* corundum-type indium(III) oxide, (11-20) biaxial strain, ε = -1.5%: r2SCAN meta-GGA lowest ω_opt(Γ) (< 0 if imaginary) 130.0 cm⁻¹, one-third of the trace of the high-frequency dielectric tensor 4.435, direction-averaged n(0) 2.106; vs experiment: unstrained In2O3 (Ia-3): refractive index = 2.0778 (at 643.8 nm, minimum-deviation prism); unstrained In2O3 (bixbyite, Ia-3): electronic permittivity = 4.6
* PtPdSe4 (C2/m), (100) biaxial strain, ε = +0.75%: r2SCAN+D3(BJ) lowest ω_opt(Γ) (< 0 if imaginary) 89.59 cm⁻¹
* ilmenite-type magnesium metatitanate, [0001] axis strained uniaxially by -3%: vdW-DF-cx E_strain 6.904 meV per atom, axial stress under uniaxial loading (tensile positive) -6.800 GPa
* SrNbNO2 (P4mm), +1.5% shear strain between [100] and [001]: DFT (PBEsol) (remark: without LO-TO splitting) highest phonon wavenumber at q = 0 (without LO–TO splitting) 782 cm⁻¹
* fcc iridium, [110] axis strained uniaxially by +1.6%: r2SCAN meta-GGA density ρ 22.28 g/cc, ⟨d_NN⟩ 2.715 Å, d_min(Ir–first shell) 2.715 Å, maximum distance from Ir to its first-shell neighbors 2.762 Å, average lateral strain -0.365 %; vs experiment: unstrained Ir (fcc, Fm-3m): density = 22.5 g/cm³ (293 K)
* D019 YMg3 (P63/mmc): r2SCAN+SOC mean density of states in a window of roughly ±0.2 eV centred on E_F 0.750 states/eV per atom
* Ti8Zn3Pt (C2/m): SOGGA mean density of states in a window of roughly ±0.4 eV centred on E_F 0.796 states/eV per atom, energy relative to the composition-weighted average of Ti2Pt and Ti2Zn in their I4/mmm forms -1.914 meV per atom
* TaRuCu4 (F-43m): DFT (PBEsol) calculated VBM–CBM gap 0.00 eV
* CsCl-type cobalt monosilicide (Pm-3m): r2SCAN+SOC magnetic moment 0.46 μB per atom
* BaCa2Bi2 (P-3m1): DFT (PBEsol) bulk modulus 29 GPa
* InGaAl2O6 (R3m): r2SCAN+D3(BJ) effective mass of electrons 0.33 m_0
* TiW2Al2 (P4/mbm): MACE-MPA-0 (machine-learned potential) Hill-averaged shear modulus G_H 118.5 GPa, Young's modulus E in the Hill approximation 308.4 GPa, stiffness matrix element C11 371.9 GPa, stiffness matrix element C12 197.7 GPa, stiffness matrix element C13 203.7 GPa, stiffness matrix element C33 375.2 GPa
* Ba2ZrTiS6 (Fm-3m): rSCAN (remark: doubtful: it includes the strain energy of another functional's geometry) formation energy per atom -2.01 eV per atom
* Mg3CdTe4 (P-43m): r2SCAN meta-GGA (remark: without LO-TO splitting) highest phonon wavenumber at q = 0 (without LO–TO splitting) 269 cm⁻¹
* SiSbH (P3m1): SevenNet-0+D3(BJ) (machine-learned potential) cell volume per atom 23.0 Å³ per atom
* K2NaLiZn2Te4 (C222): r2SCAN meta-GGA cell volume per atom 30.1 Å³ per atom
* MoRu2Ni (P4/mmm): HSE06 hybrid DFT bulk modulus 313 GPa
* AuNa3 (I4/mmm): r2SCAN meta-GGA calculated VBM–CBM gap 0.00 eV
* Ba2CdAs2 (Cmc21): DFT-LDA calculated VBM–CBM gap 0.46 eV
* PdTeO4 (C2/c): DFT (PBEsol) (remark: doubtful) hole effective mass (harmonic mean over directions) 3.823 m_0
* YRuPdSi2 (I-4m2): HSE06 hybrid DFT mean density of states in a window of roughly ±0.2 eV centred on E_F 0.334 states/eV per atom
* CsNaSe (P-6m2): vdW-DF3-opt1 (remark: without LO-TO splitting) highest phonon wavenumber at q = 0 (without LO–TO splitting) 211 cm⁻¹
* Ta3Tl (P4/mmm): GAM mean density of states in a window of roughly ±0.2 eV centred on E_F 0.561 states/eV per atom, ⟨v_F⟩ 3.958 10⁵ m/s
* ZrNb2Si6 (C222): PET-MAD-S 1.6 (machine-learned potential) bulk modulus 148 GPa